Calculations on Mg2PCl (space group R3m) with PBE+D3(BJ) (remark: doubtful: the gap is so narrow that the bands may be inverted) yield a hole effective mass (harmonic mean over directions) of 0.363 m0. With PBEsol, we obtain for tungsten(III) fluoride (space group R-3c) a computed bandgap energy of 0.00 eV. With PBE, we obtain for CGe₃Hf₂Si₂ (space group Fmm2) a formation energy per atom of 0.18 eV atom⁻¹. With PET-MAD-S 1.6+D3(BJ) (machine-learned potential), we obtain for a sheet of In6TeSSe4 (+3.2% uniaxial strain in its plane, at right angles to a shortest lattice vector, other dimensions held) a strain energy per atom of 5.762 meV per atom and a uniaxial membrane stress (negative in compression) of 1.588 N/m. With WC, we obtain for HfO₅W (space group Cc) (remark: doubtful) a hole effective mass (harmonic mean over directions) of 3.563 m0. Calculations on In₄O₈Si (space group C2/m) with MACE-MPA-0 (machine-learned potential) yield a mean atomic volume of 13.6 Å³ per atom. With PBE+rVV10L, we obtain for Zn2NBr (space group P3m1) a lowest zone-centre optic mode frequency (negative when imaginary) of 66.43 cm^-1. Calculations on Al₂Ga₂GeO₈ (space group C2/m) with PBEsol yield a computed bandgap energy of 3.03 eV. With PBEsol, we obtain for cadmium aluminum oxide (space group I-4) (at p = 4 GPa) a mean atomic volume of 12.8 Å³ per atom. Calculations on Cl₃K₂Na (space group P-3m1) ((0001) biaxial strain, ε = +0.75%) with PBEsol yield a lowest zone-centre optic mode frequency (negative when imaginary) of 75.96 cm^-1, an ε∞ (isotropic average) of 2.449, a n∞ (orientational average) of 1.565 and an extraordinary minus ordinary refractive index of 0.003. With rev-vdW-DF2, we obtain for MnVN2Br2 (space group P-6m2) a DOS near EF (about ±0.2 eV) of 0.489 states/eV per atom, a spin polarization near EF of 33.02 % and a largest local spin magnetic moment μ_spin of 4.193 μ_B. With PBEsol+D3, we obtain for In2SbBi (space group R3m) a mean atomic volume of 36.0 Å³ per atom. With rev-vdW-DF2, we obtain for AlAs₈B₇ (space group Pmm2) a formation energy per atom of 0.51 eV atom⁻¹. With PBEsol, we obtain for ordered Hg₁.₅Cd₁.₅Sb₂ (space group P-42m) (at p = 6 GPa) (remark: doubtful) a unit cell dimension a of 6.573 Å and a unit-cell edge length c of 6.370 Å. Calculations on argentous fluoride (space group P6₃/mmc) with PBEsol (remark: doubtful) yield a DOS near EF (about ±0.2 eV) of 0.141 states/eV per atom. Experimentally, Ge (Fd-3m) has a volume of 22.63 Å³/atom (298 K, diffraction). Calculations on diamond-cubic germanium (space group Fd-3m) with PBE yield a mean atomic volume of 23.9 Å³ per atom. Calculations on ordered Ge₀.₂₅Si₀.₇₅C (space group R3m) with GFN1-xTB (tight binding) (remark: doubtful: it relaxed to a cell whose proportions differ from the given one's by over 8%) yield a mean atomic volume of 12.4 Å³ per atom. With PBE, we obtain for Li2GaAlO4 (space group Pc) (+3% biaxial strain in the (001) plane) a computed bandgap energy of 3.99 eV. Calculations on ordered Ta₀.₂₅Nb₀.₇₅N (space group P-6m2) ((10-10) biaxial strain, ε = +0.5%) with PBEsol yield a mean atomic volume of 10.5 Å³ per atom. In the lab, unstrained ZrSi2 (Cmcm) shows a band gap of 0 eV (metallic, no gap). Calculations on zirconium disilicide (space group Cmcm) (+1% biaxial (001) strain at constant perpendicular cell length) with LDA yield a computed bandgap energy of 0.00 eV. Calculations on Sn3TiS2Se6 (space group P-3m1) with PET-OMAD-S+D3(BJ) (machine-learned potential) yield a G_VRH of 26.83 GPa, a polycrystalline Young's modulus (Hill) of 67.97 GPa, a C11 of 117.7 GPa, a C12 of 33.36 GPa, a C13 of 26.99 GPa and a C33 of 56.48 GPa. With PBEsol, we obtain for CoFeNiPt (space group Pmmm) (-1.5% uniaxial strain parallel to [010]) a DOS near EF (about ±0.2 eV) of 0.730 states/eV per atom, a spin polarization near EF of -40.79 %, a largest local spin magnetic moment μ_spin of 2.825 μ_B, a strain energy per atom of 1.566 meV per atom and a uniaxial stress (+ tensile, − compressive) of -2.611 GPa. Calculations on GeSe₆Sn₂ (space group P-31m) ((0001) biaxial strain, ε = +1.2%) with r²SCAN+D3(BJ) yield a computed bandgap energy of 0.61 eV. Calculations on AuH₂KO₂ (space group Pm) (keeping the KAgH₂O₂ lattice) with HSE06 yield a computed bandgap energy of 1.38 eV. Experimentally, Si2N2O (Cmc21) has a volume of 11.70 Å³/atom (diffraction). Calculations on Si2N2O (space group Cmc21) with MACE-MPA-0 (machine-learned potential) yield a mean atomic volume of 12.2 Å³ per atom. With PBEsol, we obtain for K2NiF4-type calcium orthosilicate ((110) biaxial strain, ε = +1%) (remark: without LO-TO splitting) a highest phonon wavenumber at q = 0 (without LO–TO splitting) of 737 cm^-1. Calculations on HfSe₄Ta (space group P-6m2) with PBE+D3(BJ) yield a mean atomic volume of 22.2 Å³ per atom. With PBEsol, we obtain for PbSe₄W (space group I4₁/a) a lowest zone-centre optic mode frequency (negative when imaginary) of 21.13 cm^-1. With SevenNet-l3i5 (machine-learned potential), we obtain for BaO₆PbSnZr (space group Pmm2) (remark: without LO-TO splitting) a highest phonon wavenumber at q = 0 (without LO–TO splitting) of 725 cm^-1. In the lab, unstrained SnS (Pnma) shows a shear modulus of 14.5 GPa (ultrasonic pulse echo), a Young's modulus of 39.6 GPa (ultrasonic pulse echo) and a Poisson's ratio of 0.37 (ultrasonic pulse echo). Calculations on stannous sulfide (space group Fm-3m) (keeping the PbS lattice) with PBE yield a G_VRH of 26.92 GPa, a polycrystalline Young's modulus (Hill) of 65.48 GPa, a C11 of 89.52 GPa, a C12 of 12.93 GPa, a C44 of 21.20 GPa and a VRH Poisson's ratio of 0.216. When CdS (P63mc) is measured, the band gap is 2.4 eV (bulk). Calculations on CdS (space group P63/mmc) with GW (G₀W₀@PBE) yield a computed lowest direct bandgap of 1.129 eV. Calculations on ordered Sn₀.₁₈₇₅Si₀.₃₁₂₅Ge₀.₅ (space group Cm) (29% unlike-species pairs, Cm ordering) with PET-OMat-S (machine-learned potential) yield a mean atomic volume of 24.7 Å³ per atom.